Calculated properties

- monoclinic ZnSiO₃ pyroxene: DFT-r2SCAN formation energy -2.46 eV per atom; vs experiment: formation enthalpy -1262 kJ/mol (monoclinic, 298 K)
- lithium scandium sulfide LiScS₂ [R-3m, #166]: DFT-r2SCAN formation energy -2.02 eV per atom
- α-GaO(OH) [Pnma]: PBE0 magnetic moment 0.00 μB per atom
- Tl₃GeTe₃ [R-3, #148]: r2SCAN+rVV10 volume 35.8 Å³ per atom
- Ti5HgB8 [P-6m2]: DFT-r2SCAN phonon-limited resistivity at 300 K along the best direction in r2SCAN 13.88 μΩ cm
- Fe₄Ni₃ intermetallic [P-1, #2]: DFT-r2SCAN density 8.41 g/cm³, energy above competing phases 30 meV/atom, cohesive energy 4.71 eV/atom, states at Fermi level 0.69 per eV per atom
- RuInGa2 [P21/c], temperature: 300, carriers: holes, doping: 19: AMSET, without screening, in r2SCAN with spin-orbit coupling mobility of holes at 300 K by AMSET 224 cm²/(V s), Seebeck coefficient with 10¹⁹ holes per cm³ at 300 K by AMSET 270 μV/K, peak power factor with holes at 300 K by AMSET 23.7 μW/(cm K²)
- Li₆Mg₂ZnSi₃Te₁₂ (103) [I-4, #82]: DFT-r2SCAN surface energy 0.34 J/m²
- Sm8Si4O14Te5Se [I41/amd]: r2SCANh static dielectric constant 17.1
- Cu₃Zn₅Al₃ intermetallic [R3m, #160]: DFT-r2SCAN shear modulus 53 GPa, Young's modulus 136 GPa
- silver cadmium tin sulfide Ag₂CdSnS₄ [I-4, #82], temperature: 300: Boltzmann equation in r2SCAN+rVV10 mean lattice thermal conductivity at 300 K by the Boltzmann equation in r2SCAN 0.48 W/(m K), lattice thermal conductivity in its worst direction at 300 K by the Boltzmann equation in r2SCAN 0.45 W/(m K), ratio of the best direction's lattice thermal conductivity to the worst's at 300 K by the Boltzmann equation in r2SCAN 1.13, mean width of the phonons, as a share of their frequency, in r2SCAN with dispersion forces at 300 K 5.5 %, share of the lattice thermal conductivity that is tunnelling between modes at 300 K by the Boltzmann equation in r2SCAN 26.51 %
- Rb₂Sn₄TeBr₈ [I4/m, #87]: HSEsol magnetic moment 0.00 μB per atom
- MgCuSn [Pnma]: r2SCAN+rVV10 volume 19.2 Å³ per atom; vs experiment: MgCuSn (F-43m): volume 20.09 Å³/atom (diffraction)
- MgZn₂Al₃Sb₃Te₃ [Pmn2₁, #31]: DFT-r2SCAN magnetic moment 0.00 μB per atom
- Co₃Pt₄O₈Cl₆ [P-3, #147]: r2SCAN+U+rVV10 volume 16.5 Å³ per atom
- aluminum antimonide AlSb [Pa-3, #205]: r2SCAN+rVV10 bulk modulus 56 GPa; vs experiment: AlSb (zincblende, F-43m): bulk modulus 58 GPa